Calculated properties

T′-Nd₂CuO₄ by r2SCAN+D4 → volume 13.6 Å³/atom [expt.: volume 13.45 Å³/atom (20 K, diffraction)]